Rh₅Al₃ [Cmmm], +2% biaxial strain in the (010) plane
functional: HSE06
volume per atom: 13.7 Å³/atom

Mg₂LaTaO₆ [R3̄]
functional: r2SCAN
volume per atom: 12.8 Å³/atom

Ti₂Fe₂Ir₂SnAl [P4̄m2], -1% uniaxial strain along [110]
functional: HISS
remark: doubtful: the cells may be in different spin or electronic states, so their differences needn't come from the stated change
volume per atom: 14.0 Å³/atom

CoIr₃Ga₄ [Im3̄m]
functional: BEEF-vdW
volume per atom: 14.0 Å³/atom

Ca₂ScTaO₆ [Fm3̄m]
functional: PBEsol
volume per atom: 12.7 Å³/atom

BaLiZnAl [R3m]
functional: PBEsol
volume per atom: 25.3 Å³/atom

TiMo₂Ru₃ [P6̄m2]
functional: r2SCAN
volume per atom: 14.6 Å³/atom

CaIn₂ [P6₃/mmc], +1.5% biaxial strain in the (11-20) plane
functional: PBEsol
volume per atom: 26.7 Å³/atom

Rb₂CuAuCl₂Br₄ [I4/mmm], at 1.5 GPa
functional: PBEsol
volume per atom: 27.2 Å³/atom

IrCo2PdGa4 [C2/m], R-3m order
functional: r2SCAN
volume per atom: 13.2 Å³/atom

Ge7Si [P-43m]
functional: LDA
volume per atom: 21.5 Å³/atom

fcc iridium
functional: optB88-vdW
volume per atom: 14.7 Å³/atom
measured: volume = 14.15 Å³/atom (diffraction)

TaIrNi₂ [P4/mmm]
functional: PBEsol
volume per atom: 12.9 Å³/atom

Ga₂AsBi [I4̄2d]
functional: PBEsol
volume per atom: 26.8 Å³/atom

GeC [R-3m]
functional: r2SCAN
volume per atom: 12.3 Å³/atom

Sc₂Cr₂CSi₂ [C2/m], at 16 GPa
functional: MACE-MPA-0 (machine-learned potential)
volume per atom: 12.9 Å³/atom

W3Ru2Ni [P4/mmm]
functional: HSE06
volume per atom: 14.1 Å³/atom

Mg₂Pd₂Ga₃ [C2/m]
functional: r2SCAN
volume per atom: 16.9 Å³/atom

Sc₄In₃N₇ [I4/mmm], I4/mmm order with 38% unlike pairs
functional: PBEsol
volume per atom: 11.8 Å³/atom

AlB2-type chromium diboride [P6/mmm], +1.5% biaxial strain in the (0001) plane
functional: BEEF-vdW
remark: doubtful
volume per atom: 7.9 Å³/atom
measured: unstrained CrB2 (P6/mmm): volume = 7.82 Å³/atom (diffraction)

Ir₂BC₃ [Fmm2]
functional: r2SCAN
remark: doubtful: the cell isn't fully relaxed
volume per atom: 9.0 Å³/atom

Na₃BrI₂ [Cm], Cm order with 50% unlike pairs
functional: PET-OMat-S (machine-learned potential)
volume per atom: 42.6 Å³/atom

Ta₅V₃N₈ [Amm2]
functional: HSE06
volume per atom: 9.8 Å³/atom

KLiInAs [R3m]
functional: PBEsol
volume per atom: 27.3 Å³/atom

In4AlAs5 [Cm]
functional: SG4
volume per atom: 26.9 Å³/atom

GaAlAsSb [P3m1]
functional: PET-OMAD-S (machine-learned potential)
volume per atom: 25.9 Å³/atom

Ag₄Ga₄Se₇Te [P3m1]
functional: rev-vdW-DF2
volume per atom: 25.8 Å³/atom

GeSe2 [I-42d], +2.4% biaxial strain in the (001) plane
functional: PET-OMat-S (machine-learned potential)
volume per atom: 30.6 Å³/atom

Hf₂RuAl₃ [P6₃/mmc], +3.6% uniaxial strain along [11-20]
functional: r2SCAN
volume per atom: 17.0 Å³/atom

Cd₄SSeTe₂ [Cmmm]
functional: PET-OMAD-S (machine-learned potential)
volume per atom: 24.2 Å³/atom

Ca3Cu2O4Cl2 [I4/mmm], +2% biaxial strain in the (100) plane
functional: PBEsol
volume per atom: 14.4 Å³/atom

LaZn₃Al [I4mm], -1.6% uniaxial strain along [110]
functional: PET-OMat-S (machine-learned potential)
volume per atom: 20.0 Å³/atom